Simulation summary

| formula | symmetry | case | theory | remark | result | expt. |
|---|---|---|---|---|---|---|
| rutile GeO2 | P42/mnm | - | r2SCAN+D3 | - | isotropic modulus of rigidity 151 GPa; isotropic Young's modulus 378 GPa; Poisson's ratio of a randomly oriented polycrystal 0.256; c11 335 GPa; c12 195 GPa; c13 182 GPa | shear modulus 150 GPa (tetragonal), Young's modulus 378 GPa (tetragonal, isotropic average), Poisson's ratio 0.256 (rutile, 293 K, Hill average of single-crystal elastic constants, ultrasonic pulse), C11 337.2 GPa (rutile structure, 298 K), C12 188.2 GPa (rutile structure, 298 K), C13 187.4 GPa (rutile structure, 298 K) |
| orthorhombic Bi2I4O13 | P212121, No. 19 | - | rVV10 | - | lattice constant a 5.726 Å; cell parameter along the b axis 12.484 Å; c-axis length 17.070 Å | a = 5.683, b = 12.394, c = 16.849 Å (163 K, diffraction, on the paper's own axes) |
| delafossite CoPdO2 | R-3m | - | rev-vdW-DF2 | - | cell volume per atom 10.3 Å3/atom | - |
| scheelite-type CaMoO4 | I41/a | - | PBE+U | of the electrons alone, at long wavelengths | refractive index n 1.97; double refraction 0.00401 | refractive index 1.974 (powellite, tetragonal, at 589 nm), size of the birefringence 0.011 (powellite, at 589 nm) |
| L12 Rh3Zr | - | - | rVV10 | - | longitudinal acoustic velocity (vL) 5.77 km s⁻¹; transverse sound velocity 3.21 km s⁻¹; Debye temperature TD 420 K | Debye temperature 436 K (calorimetric) |
| Cr2AlC MAX phase | P63/mmc | - | r2SCAN+D3 | - | cell volume per atom 11.1 Å3/atom | - |
| L12 IrMn3 | Pm-3m, No. 221 | - | DFT (PBE) | - | heat of formation -0.18 eV per atom | - |
| cubic Eu3Fe5O12 (europium iron garnet) | Ia-3d, No. 230 | - | HSEsol | - | site-resolved spin magnetic moment of Eu 5.91 Bohr magnetons; site-resolved spin magnetic moment of Fe 3.99 Bohr magnetons | - |
| tetragonal AuHf | P4/nmm, No. 129 | - | r2SCAN+rVV10 | - | heat of formation -0.59 eV per atom | - |
| orthorhombic AuCdCsS2 | Cmme, No. 67 | - | r2SCAN+D3 | - | cell volume per atom 27.8 Å3/atom | volume 27.93 Å³/atom (diffraction) |
| beta-iron(II) selenide | P4/nmm, No. 129 | - | RPBE | - | heat of formation -0.31 eV per atom | formation enthalpy -69 kJ/mol (298 K) |
| pyrochlore neodymium zirconate | - | - | HSE06+D3 | the highest of several | zone-center LO phonon frequency 693 cm⁻¹ | - |
| monoclinic V2ZnBa2O8 | P21/c, No. 14 | based on the r2SCAN crystal structure | r2SCAN0 | - | calculated minimum direct band gap 6.22 eV | - |
| L21 InMnCu2 | - | - | optB88-vdW | - | cell volume per atom 14.8 Å3/atom | volume 15.02 Å³/atom (diffraction) |
| monoclinic In2Li2SiS6 | Cc, No. 9 | - | BLYP | - | lattice constant a 12.538 Å; cell parameter along the b axis 7.302 Å; c-axis length 12.535 Å; lattice angle β 109.96 deg | a = 12.074, b = 7.022, c = 12.08 Å (single crystal, 296 K, single-crystal diffraction, on the paper's own axes) |
| tetragonal La3Si2 | P4/mbm, No. 127 | - | HSEsol | - | net spin moment 0.12 Bohr magnetons per atom | - |
| LiYbW2O8 | P2/c | - | HSEsol | - | calculated minimum direct band gap 4.59 eV | - |
| trigonal BiTeI (bismuth telluride iodide) | P3m1, No. 156 | - | r2SCAN-L | - | cell volume per atom 40.6 Å3/atom | - |
| NaCl-type potassium bromide | - | structure relaxed with r2SCAN+rVV10 | r2SCAN+rVV10 with independent particles and G0W0's gap, where absorption reaches 1 per μm | - | calculated optical bandgap (Eg^opt) 7.56 eV | band gap 7.4 eV |
| α-ThSi2-type lanthanum disilicide | - | - | DFT (PBE) | - | heat of formation -0.67 eV per atom | formation enthalpy -44.4 kcal/mol (298 K) |
| L21 GaHfPd2 | - | - | PET-MAD (a learned potential that was trained on r2SCAN), at its own relaxed structure and not DFT's | - | heat of formation -0.75 eV per atom | - |
| cubic nickel(II) oxide | - | - | HSE06 hybrid DFT | - | c33 390 GPa; c44 93.3 GPa; c66 93.3 GPa | C44 105 GPa |
| rutile MnF2 | P42/mnm | on the r2SCAN structure | HSE06 hybrid DFT | on the structure from r²SCAN | optical dielectric constant 2.29 | electronic permittivity 2.25 (rutile, single crystal, along c, infrared reflectivity) |
| antifluorite magnesium plumbide | - | - | rVV10 | - | cell volume per atom 28.0 Å3/atom | volume 26.62 Å³/atom (diffraction) |